Computed values

When GeSSe in P3m1 is calculated with LDA, the lowest optical phonon at the zone centre (negative if imaginary) is 146.6 cm⁻¹.

When TaP (tantalum monophosphide) in P-6m2 (at the lattice parameters of MoP) is calculated with PW91+SOC, the density of states within about 0.2 eV of the Fermi level is 0.164 states/eV per atom and the mean Fermi velocity is 3.756 10⁵ m/s.

When Pt7Au in Fm-3m is calculated with PET-OMAD-S (machine-learned potential), the bulk modulus is 245 GPa.

When Ca2Hg3Sn in R-3m is calculated with PBE, the volume is 27.1 Å³ per atom.

Experimentally, AlNi3 (Pm-3m) has a saturation moment per atom of 0.0575 μB (L12). We ran r2SCAN on γ′-AlNi3 in Pm-3m and found that its net moment is 0.22 μB per atom.

We ran HSE06@PBE on SnGeO4 in Cmmm (uniaxial [100] strain of +3%) and found that its calculated smallest direct gap is 2.546 eV.

When TaRu (Pm-3m) is measured, the volume is 16.19 Å³/atom (diffraction). We ran AM05 on B2 TaRu and found that its volume is 15.5 Å³ per atom.

We ran GFN1-xTB (tight binding) on W3MoS2Se6 in Pm (+3% uniaxial strain along [010]) and found that its hole mass (harmonic mean over directions) is 0.699 m_e, its energy relative to the unstrained cell is 8.001 meV/atom and its uniaxial stress, positive in tension is 4.469 GPa.